Simulation summary

HfGe2O6 (space group P-31m, No. 162) was studied in DFT-PBEsol, where its volume equals 10 Å^3/atom. Within DFT (r2SCAN), VKTeO6 (space group P-31c, No. 163) is found to have a volume of 15 Å^3/atom. Within DFT (r2SCAN), HfTa2B2C2 (space group P63/mmc) is found to have a volume of 11 Å^3/atom. HgCaO2 (space group R-3m, No. 166) was studied in DFT (r2SCAN), where its volume equals 17 Å^3/atom. Nb3Te2I4 (space group C2/m, No. 12) was studied in r²SCAN+D4, where its volume equals 30 Å^3/atom. As measured, PtAs2 (Pa-3) has a volume of 17.70 Å³/atom (diffraction). PtAs2 (space group Pbca) was studied in r²SCAN+rVV10, where its volume equals 18 Å^3/atom. Ga8As7P (space group F-43m, No. 216) was studied in DFT (r2SCAN), where its volume equals 22 Å^3/atom. BiCu6Ca6SbP4 (space group Amm2, No. 38) was studied in r²SCANh, where its volume equals 21 Å^3/atom. Al6Cu6Y (space group Immm, No. 71) was studied in DFT (r2SCAN), where its volume equals 14 Å^3/atom. Within DFT (r2SCAN), GaMo4Nb2Sb (space group Pmmm, No. 47) is found to have a volume of 16 Å^3/atom. NbBiBa2O6 (space group Cmc2_1, No. 36) was studied in LAK, where its volume equals 20 Å^3/atom. When NbNi2BO6 (Pnma) is measured, the volume is 9.73 Å³/atom (diffraction). Within r²SCAN+U, NbNi2BO6 (space group Pnma, No. 62) is found to have a volume of 10 Å^3/atom. TiPd3Zn2 (space group P2/m) was studied in DFT (r2SCAN), where its volume equals 14 Å^3/atom. ReW7Lu15PbO48 (space group P1, No. 1) was studied in r²SCANh, where its volume equals 12 Å^3/atom. LaGaSb2 (space group Cmcm) was studied in r²SCAN+rVV10, where its volume equals 28 Å^3/atom. Measurements on Ta2Se (P4/nmm) find a volume of 18.67 Å³/atom (diffraction). Within r²SCAN+D4, Ta2Se (space group P4/ncc, No. 130) is found to have a volume of 20 Å^3/atom.